Computed values

According to r2SCAN+rVV10 with independent particles and HSE06's gap, at long wavelengths, Sr$_3$P$_4$ (#43) has a static birefringence Δn (IPA) of 0.400 and a long-wavelength refractive index (IPA) of 2.92. According to r2SCAN with independent particles and HSE06's gap, Hf$_2$ON$_2$ (#73) has an α(589 nm) of 0.00 per μm. At the PBE level, YPt$_2$Al$_2$ (#139) shows a crystal density of 9.43 g/cc, an energy relative to competing phases of -11 meV per atom, a cohesive energy of 5.54 eV/atom and a N(E$_F$) of 0.54 per eV per atom. At the r2SCAN level, CaBi$_2$O$_4$ (#139) shows a crystal density of 7.19 g/cc, an energy relative to competing phases of 55 meV per atom and a cohesive energy of 4.39 eV/atom. According to r2SCAN, PdIn$_2$Sn$_2$ (#100) has a crystal density of 7.88 g/cc, an energy relative to competing phases of 82 meV per atom, a cohesive energy of 3.30 eV/atom and a N(E$_F$) of 0.47 per eV per atom. According to HSE06, BiPaO$_4$ (#166) has a computed min. direct gap of 4.30 eV. According to r2SCAN, SrBeO2 (R-3c) has an electron effective mass of 0.46 mₑ. At the phonons alone in PBEsol, at 300 K level, LiIrAuIn$_4$ (#123) shows an electron mean free path at room temperature of 8.9 nm. According to r2SCAN, Reuss's bound at 300 K, Ag3Sn (P63/mmc) has a B$_R$ (300 K, r2SCAN) of 78.1 GPa. At the r2SCAN level, Cu3Au-type Pt$_3$Ge shows a crystal density of 17.95 g/cc, an energy relative to competing phases of 110 meV per atom, a cohesive energy of 5.42 eV/atom and a N(E$_F$) of 0.35 per eV per atom. According to r2SCAN, Ba$_2$Sr$_2$Ti$_3$GeO$_{12}$ (#166) has an electronic part of the relative permittivity (ε$_{el}$) of 4.86, a min ω$_{opt}$(Γ) of -54 cm⁻¹ and a wavenumber of the highest vibrational mode at the Brillouin zone center with TO–LO splitting of 854 cm⁻¹. At the r2SCAN+rVV10 level, SnGe$_2$Cl$_6$ (#162) shows a crystal density of 3.27 g/cc and a cohesive energy of 3.11 eV/atom. According to r2SCAN+rVV10, NaLiTe (#62) has an E$_b$ (lowest exciton, electronic + ionic screening) of 0.0416 eV, a phonon-screened radius of the lowest exciton of 18.4 angstrom, a phonon energy at which the cumulative ionic screening reaches 90% of its total of 42 meV, a phonon-screening-induced relative reduction in E$_b$ of the lowest exciton of 57 % and a binding energy of the direct exciton normalized to the energy of the highest-lying polar phonon modes of 0.99. At the r2SCAN+rVV10 level, CuZnAsSe$_4$ (#82) shows a computed Kane energy parameter of the lowest vertical band-to-band transition of 3.35 eV. According to r2SCAN+rVV10 with independent particles and HSE06's gap, InSn$_2$Cl$_5$ (#14) (gap: HSE06, wavelength: 589, thickness: 500) has a spread of the absorption onset energy E$_{onset}$ between polarisations of 0.23 eV, an α(589 nm) of 0.00 per μm, a photovoltaic efficiency limit for an absorber thickness of 500 nm of 1.4 %, a high-frequency dielectric constant ε$_∞$ in the independent-particle approximation of 5.00 and an Abbe value of 13.4. At the r2SCAN level, sodium tellurate(IV) (#9) shows a crystal density of 4.17 g/cc, an energy relative to competing phases of 15 meV per atom and a cohesive energy of 3.77 eV/atom. When MnFeAs (Cu2Sb type, P4/nmm) is measured, the ordered moment is 3.6 μB (for Mn, M(II) site, mainly Mn). At the PBE level, MnFeAs (#216) shows a highest magnetic moment on any atom of 2.52 Bohr magnetons, a volume magnetization μ$_{0M}$ of 0.56 T, an absolute spin polarisation at the Fermi level of 100 % and an energy by which FM order is favored over the best competing order of 2 meV per magnetic atom. Measurements on BP (F-43m) find a static permittivity of 11. According to HSE06, wurtzite boron monophosphide has a low-frequency dielectric constant of 8.4. According to derived from HSE06 and from r2SCAN's bands with HSE06's correction to the gap (with spin-orbit coupling), Rb$_2$Sn$_2$O$_3$ (#166) has a computed band-gap energy (incl. SOC) of 1.70 eV. At the r2SCAN+rVV10 level, In$_3$AlSe$_5$S (#144) shows a net magnetization of 0.00 Bohr magnetons per atom. In the lab, BiSeI (Pnma) shows a smallest direct gap of 1.39 eV (film, room-temperature photoluminescence peak). At the HSE06 level, BiSeI (Pmmn) shows a computed min. direct gap of 1.32 eV. At the r2SCAN+U level, α-NaVO$_2$ shows a computed min. direct gap of 1.49 eV. According to r2SCAN+rVV10, Sr2GaNbO6 (R-3) has a formation energy per atom of -3.05 eV/atom. According to HSE06, Hg$_2$IF$_3$ (#8) has a computed bandgap energy of 1.72 eV.